TASK run on cubic CdS in F-43m, No. 216, +2% isotropic strain within the (111) plane finished: calculated smallest direct gap = 2.405 eV [experiment: unstrained CdS (sphalerite, F-43m): band gap = 2.42 eV (298 K)]
r2SCAN+D3(BJ)-ATM run on triclinic Hg6S2Te3Se in P1, No. 1 finished: formation energy = -0.21 eV per atom
DFT (PBEsol) run on orthorhombic BeGePAs in I2_12_12_1, No. 24 finished: lowest optical phonon at the zone centre (negative if imaginary) = 111.7 cm⁻¹, mean lattice thermal conductivity at 300 K = 38.97 W/(m K), mean lattice thermal conductivity at 300 K with a single isotope of each element = 42.77 W/(m K)
DFT (PBEsol) run on orthorhombic CuScO2 in Pna2_1, No. 33, lattice fixed to that of CuGaO2 finished: mean distance to the nearest neighbour = 1.943 Å, mean distance from the Sc site to its 4 nearest neighbours = 1.981 Å
DFT (PBEsol) run on orthorhombic Rb2AgSb in Cmcm, No. 63 (remark: doubtful) finished: hole mass (harmonic mean over directions) = 2.315 m_e
DFT (PBEsol) run on zircon-type CaCrO4, at p = 5 GPa finished: shear modulus (Hill average) = 27.69 GPa, Young's modulus (Hill average) = 76.39 GPa, elastic constant C11 = 197.2 GPa, elastic constant C12 = 41.90 GPa, elastic constant C13 = 63.13 GPa
BEEF-vdW run on orthorhombic Zr2GaP in Cmcm, No. 63 finished: density of states within about 0.2 eV of the Fermi level = 0.434 states/eV per atom
r2SCAN+rVV10 run on tetragonal LaCuAuGe2 in I-4m2, No. 119 finished: formation energy = -0.64 eV per atom
r2SCAN+D3(BJ) run on monoclinic WMo2S2Se4 in Cm, No. 8, under uniaxial strain of +1.2% in the [010] direction finished: lowest optical phonon at the zone centre (negative if imaginary) = 96.07 cm⁻¹
GAM run on tetragonal CsKS in P4_2/mmc, No. 131 finished: elastic Debye temperature = 127.2 K
PBEsol+SOC run on KAg3ZrSe4 in P-43m finished: formation energy = -0.69 eV per atom
r2SCAN-L run on trigonal CsTiO6Cl in P312, No. 149, +2.4% isotropic strain within the (0001) plane finished: volume = 16.1 Å³ per atom
DFT (PBEsol) run on cubic AgSnSb in F-43m, No. 216 finished: volume = 25.4 Å³ per atom
Hartree-Fock run on tetragonal Al3P2As in I-4m2, No. 119, +0.5% isotropic strain within the (001) plane finished: calculated band gap = 7.67 eV
r2SCAN meta-GGA run on rock salt SrS in Fm-3m, No. 225 finished: volume = 27.6 Å³ per atom [experiment: volume = 27.14 Å³/atom (diffraction)]
HSE03 run on monoclinic In2Al2N3P in Cm, No. 8 finished: calculated band gap = 0.40 eV